Crystal & Symmetry & System & Functional & Remark & Result & lab value \\
\hline
ordered Ga0.75Al0.25As & P-4m2 & - & PBEsol & without LO-TO splitting & top zone-centre optical mode 376 cm-1 & - \\
orthorhombic dicalcium silicide & - & uniaxial strain ∥ [010]: -2% & r2SCAN & without LO-TO splitting & top zone-centre optical mode 273 cm-1 & - \\
GaY3N4 & R-3m & - & LDA & - & mean atomic volume 12.8 A^3/atom & - \\
Ga3NAs2 & I-4m2 & constrained to the Al3NAs2 lattice & PBEsol & - & Hill-averaged shear modulus G_H 48.47 GPa; VRH Young's modulus 126.0 GPa; C11 182.3 GPa; C12 59.20 GPa; C13 82.18 GPa; C33 134.8 GPa & - \\
Cd2PI & P3m1 & uniaxial strain ∥ [11-20]: +2% & MACE-MPA-0 (machine-learned potential) & without LO-TO splitting & top zone-centre optical mode 294 cm-1 & - \\
CsCu2Cl3 & Cmcm & - & PBEsol0 & - & calculated E_g 4.32 eV & CsCu2Cl3 (Cmcm): optical gap = 4.33 eV (film, 90 K, optical absorption) \\
ZrPI & - & sheet, +2% biaxial strain in its plane & r2SCAN & doubtful & E_vac − E_CBM 4.78 eV & - \\
ordered Co2Hf0.5Zr0.5Si2 & Cmmm & +3% (001) biaxial strain, out-of-plane dimension fixed & PET-OMat-S (machine-learned potential) & - & total energy per atom referenced to zero strain 30.01 meV per atom; direction-averaged in-plane stress σ_ip (positive for tension) 11.09 GPa & - \\
TiSn2S3Se3 & - & sheet, -1% uniaxial strain along a shortest lattice vector & HSE06 & doubtful & valence band maximum below the vacuum level 6.54 eV & - \\
Pt4Ru & I4/mmm & (001) in-plane biaxial strain of +1.5% & SevenNet-0 (machine-learned potential) & - & mean atomic volume 15.5 A^3/atom & - \\
Fe2CoNiB4 & Pm & - & PW91 & doubtful: it includes the strain energy of another functional's geometry & heat of formation -0.36 eV/atom & - \\
NbV2TiS8 & Pm & - & r2SCAN & doubtful: it includes the strain energy of another functional's geometry & heat of formation -0.97 eV/atom & - \\
InCdAlO4 & R3m & - & SevenNet-0 (machine-learned potential) & - & frequency of the lowest Γ-point optical mode (negative values denote imaginary frequencies) 66.53 cm-1 & - \\
SnReS4 & Imma & - & MACE-MPA-0 (machine-learned potential) & - & K_0 35 GPa & - \\
Au2CoSn & P-6m2 & - & PBEsol & not the ground state & crystal density 12.26 g cm⁻³; avg. NN distance r_NN 2.645 Å; unit-cell edge length a 3.795 Å; c lattice constant 6.204 Å; average nearest-neighbor distance at the 6-coordinate Co site 2.603 Å & - \\
MnAu2 & I4/mmm & - & optB88-vdW & - & frequency of the lowest Γ-point optical mode (negative values denote imaginary frequencies) 107.3 cm-1 & - \\
tin & Imma & - & PBE+SOC & - & mean atomic volume 28.4 A^3/atom & Sn (I41/amd): volume = 27.06 Å³/atom (298 K, diffraction) \\
B1 calcium sulfide & - & - & PBE & - & electron band mass 0.43 m0 & - \\
Ni3PdRu4Si4 & Pm & uniaxial strain ∥ [010]: +1% & PET-OMat-S (machine-learned potential) & - & total energy per atom referenced to zero strain 0.833 meV per atom; uniaxial stress (+ tensile, − compressive) 2.139 GPa & - \\
ordered SnS1.25Se0.75 & P3m1 & (0001) in-plane biaxial strain of +1.6% & MACE-MPA-0+D3(BJ) (machine-learned potential) & - & mean atomic volume 24.1 A^3/atom & - \\
Ta6AsP5 & P-62m & - & PBE & - & D(E) averaged from about 0.4 eV below to about 0.4 eV above E_F 0.336 states/eV per atom & - \\
Sc3GaZn2O8 & R-3m & constrained to the Zn2GaAl3O8 lattice & HSEsol & - & calculated E_g 5.46 eV & - \\
LiGaO2 & P41212 & - & RPBE & - & mean atomic volume 12.2 A^3/atom & LiGaO2 (Pna21): volume = 10.75 Å³/atom (diffraction) \\
Ti3Hg & Pm-3m & - & r2SCAN & - & C44 64.43 GPa; VRH Poisson's ratio 0.310; aggregate compressional wave velocity V_P 4.924 km s⁻¹; transverse sound velocity v_t of the polycrystalline aggregate 2.585 km s⁻¹; elastic Debye temperature θ_D 331.4 K & - \\